Computed values

compound & space group & system & method & remark & result & experimental value \\
\hline
wurtzite boron nitride & - & (11-20) face, 3.8 Å thick film & HSE06@PBE & - & ionization potential 7.08 eV & - \\
TaMoAs2I2 & Cm & sheet, 2 layers & rev-vdW-DF2 & doubtful & work function φ 3.52 eV & - \\
Hg2Zn3S5 & R3m & - & GGA-PBEsol & - & hole effective mass (harmonic mean over directions) 0.219 m_e & - \\
Li5NCl2 & R-3m & Si substituting for N, 1 in 4 & WC & doubtful: the moment doesn't fit the electron count, so bands are partly filled on this k-mesh & net spin magnetization integrated over the cell 0.778 Bohr magnetons; largest local spin magnetic moment μ$_{spin}$ 0.290 Bohr magnetons & - \\
Al$_{6}$P$_{5}$Sb & No. 25 & - & GFN1-xTB (tight binding) & - & mean atomic volume 21.9 Å³/atom & - \\
V$_{3}$GeN & No. 63 & carbon substitutional on nitrogen, 1 of 6 replaced & LDA & doubtful: it includes the strain energy of another functional's geometry & substitution energy E$_{sub}$ 2.07 eV & - \\
Ge3SSeTe & P3m1 & (11-20) surface, 4.0 Å film & r²SCAN & doubtful: it includes the strain energy of another functional's geometry & γ$_{surf}$ 0.10 J m-2 & - \\
CaAg & Cmcm & - & PET-MAD-S 1.6 (machine-learned potential) & - & formation energy from the elements -0.31 eV per atom & formation enthalpy = -56 kJ/mol (by solution calorimetry) \\
ordered GaTe$_{0.25}$Se$_{0.25}$S$_{0.5}$ & No. 8 & nanosheet, 1-layer-thick film & HSE06@PBE & doubtful & E$_{vac}$ − E$_{CBM}$ 3.78 eV & - \\
K2WCl6 & Fm-3m & - & PET-OMat-S (machine-learned potential) & - & mean atomic volume 28.3 Å³/atom & - \\
Th$_{3}$Na & No. 221 & (111) face, 14.3 Å thick film & r²SCAN & - & average nearest-neighbor distance 3.436 Å; slab thickness between the outermost nuclei 12.83 Å; smallest interatomic separation 3.376 Å & - \\
Sr$_{4}$Pd$_{8}$As$_{4}$BiSbP$_{2}$ & No. 107 & - & r²SCAN & - & ρ$_{calc}$ 7.639 g/cc; average nearest-neighbor distance 2.683 Å; unit-cell parameter a 6.249 Å; lattice parameter c 21.09 Å; average bond length from Sb to its 5 closest atoms 2.675 Å; average bond length from Bi to its 5 closest atoms 2.782 Å & - \\